Calculated properties

tetragonal CaPtN (space group No. 131), (110) in-plane biaxial strain of +3%
functional: r²SCAN
remark: without LO-TO splitting
highest phonon wavenumber at q = 0 (without LO–TO splitting): 872 1/cm

K2NiF4-type Rb2MgF4, +3% uniaxial deformation along [100]
functional: GGA-PBEsol
remark: without LO-TO splitting
highest phonon wavenumber at q = 0 (without LO–TO splitting): 432 1/cm

rhombohedral Ta4Mo3 (space group No. 166)
functional: GGA-PBEsol
remark: without LO-TO splitting
highest phonon wavenumber at q = 0 (without LO–TO splitting): 231 1/cm

TaNi2Si2 (space group I4/mmm)
functional: r²SCAN
remark: without LO-TO splitting
highest phonon wavenumber at q = 0 (without LO–TO splitting): 565 1/cm

monoclinic Ag2MgSiS3Se (space group No. 8)
functional: GGA-PBEsol
remark: without LO-TO splitting
highest phonon wavenumber at q = 0 (without LO–TO splitting): 490 1/cm

hexagonal CuCNS (space group No. 186)
functional: r2SCAN+D3(BJ)
remark: without LO-TO splitting
highest phonon wavenumber at q = 0 (without LO–TO splitting): 2213 1/cm
experiment: CuCNS (3-layer polytype, R3m): highest zone-centre phonon 2173 cm⁻¹ (powder, Raman)

monoclinic Ag2Ga2S3Te (space group No. 5), (001) in-plane biaxial strain of -3%
functional: r²SCAN
remark: without LO-TO splitting
highest phonon wavenumber at q = 0 (without LO–TO splitting): 359 1/cm

monoclinic Li2SrI4 (space group No. 12)
functional: r²SCAN
remark: without LO-TO splitting
highest phonon wavenumber at q = 0 (without LO–TO splitting): 307 1/cm

monoclinic Ga3BNP3 (space group No. 8), cell parameters taken from Ga3BNAs3
functional: GGA-PBEsol
remark: without LO-TO splitting
highest phonon wavenumber at q = 0 (without LO–TO splitting): 733 1/cm

In2GaAsSb2 (space group P3m1), +0.75% biaxial strain in the (0001) plane
functional: r²SCAN
remark: without LO-TO splitting
highest phonon wavenumber at q = 0 (without LO–TO splitting): 217 1/cm

delafossite AgInO2 (space group No. 166), -3% uniaxial deformation along [11-20]
functional: HSE06
remark: without LO-TO splitting
highest phonon wavenumber at q = 0 (without LO–TO splitting): 622 1/cm
experiment: unstrained AgInO2 (3-layer polytype, R-3m): highest zone-centre phonon 614 cm⁻¹ (powder, Raman)

tetragonal Ti4PtLi (space group No. 123), (110) in-plane biaxial strain of -0.8%
functional: r²SCAN
remark: without LO-TO splitting
highest phonon wavenumber at q = 0 (without LO–TO splitting): 398 1/cm

orthorhombic CrIrSe (space group No. 63)
functional: r2SCAN+D3(BJ)
remark: without LO-TO splitting
highest phonon wavenumber at q = 0 (without LO–TO splitting): 345 1/cm

TiSn2S6 (space group P-31m)
functional: LDA
remark: without LO-TO splitting
highest phonon wavenumber at q = 0 (without LO–TO splitting): 338 1/cm

beta-As2Te3, -1.5% uniaxial deformation along [0001]
functional: rVV10
remark: without LO-TO splitting
highest phonon wavenumber at q = 0 (without LO–TO splitting): 181 1/cm
experiment: unstrained As2Te3 (R-3m): highest zone-centre phonon 198.3 cm⁻¹ (powder, 295 K, Raman scattering)

Sr2HfO4 (space group Pbam)
functional: r²SCAN
remark: without LO-TO splitting
highest phonon wavenumber at q = 0 (without LO–TO splitting): 643 1/cm

orthorhombic CaZn3S4 (space group No. 38)
functional: r²SCAN
remark: without LO-TO splitting
highest phonon wavenumber at q = 0 (without LO–TO splitting): 344 1/cm

Sr2TeBr2 (space group R-3m), +0.75% uniaxial strain along [0001]
functional: MACE-MPA-0+D3(BJ) (machine-learned potential)
remark: without LO-TO splitting
highest phonon wavenumber at q = 0 (without LO–TO splitting): 152 1/cm

rhombohedral ZnBi2TiO6 (space group No. 146)
functional: r2SCAN+D3(BJ)-ATM
remark: without LO-TO splitting
highest phonon wavenumber at q = 0 (without LO–TO splitting): 698 1/cm

tetragonal SrCaPd2Si2 (space group No. 99)
functional: GGA-PBEsol
remark: without LO-TO splitting
highest phonon wavenumber at q = 0 (without LO–TO splitting): 278 1/cm

tetragonal NiAuIn2 (space group No. 123), 10 GPa
functional: HSE06
remark: doubtful: it relaxed to a cell whose proportions differ from the given one's by over 8%; without LO-TO splitting
highest phonon wavenumber at q = 0 (without LO–TO splitting): 188 1/cm

monoclinic Cs2Cd2SSe2 (space group No. 12)
functional: SevenNet-0+D3(BJ) (machine-learned potential)
remark: without LO-TO splitting
highest phonon wavenumber at q = 0 (without LO–TO splitting): 287 1/cm

tetragonal NaGaSiO4 (space group No. 82)
functional: GGA-PBEsol
remark: without LO-TO splitting
highest phonon wavenumber at q = 0 (without LO–TO splitting): 910 1/cm

hexagonal Y3CuSnS7 (space group No. 173), (0001) in-plane biaxial strain of +3%
functional: GGA-PBEsol
remark: without LO-TO splitting
highest phonon wavenumber at q = 0 (without LO–TO splitting): 407 1/cm

C49 HfSi2 (space group Cmcm)
functional: PET-OMat-S (machine-learned potential)
remark: without LO-TO splitting
highest phonon wavenumber at q = 0 (without LO–TO splitting): 421 1/cm

hexagonal HfTaNi6 (space group No. 187)
functional: PET-OMat-S (machine-learned potential)
remark: without LO-TO splitting
highest phonon wavenumber at q = 0 (without LO–TO splitting): 260 1/cm

trigonal Pb4Cd2Se5Te (space group No. 164), (0001) in-plane biaxial strain of -0.75%
functional: PET-MAD-S 1.6 (machine-learned potential)
remark: without LO-TO splitting
highest phonon wavenumber at q = 0 (without LO–TO splitting): 157 1/cm

rhombohedral Cd3Hg2S5 (space group No. 160)
functional: SevenNet-l3i5+D3(BJ) (machine-learned potential)
remark: without LO-TO splitting
highest phonon wavenumber at q = 0 (without LO–TO splitting): 291 1/cm

orthorhombic MgZn2Ga3 (space group No. 65)
functional: r²SCAN
remark: without LO-TO splitting
highest phonon wavenumber at q = 0 (without LO–TO splitting): 248 1/cm

LaRh3Al2 (space group P6/mmm)
functional: GAM
remark: without LO-TO splitting
highest phonon wavenumber at q = 0 (without LO–TO splitting): 407 1/cm

trigonal Zr3SSeTe4 (space group No. 156), (0001) in-plane biaxial strain of +1%
functional: r2SCAN+rVV10
remark: without LO-TO splitting
highest phonon wavenumber at q = 0 (without LO–TO splitting): 277 1/cm

K2CaH3F (space group Immm), +1% biaxial strain in the (001) plane
functional: HSE06
remark: without LO-TO splitting
highest phonon wavenumber at q = 0 (without LO–TO splitting): 1201 1/cm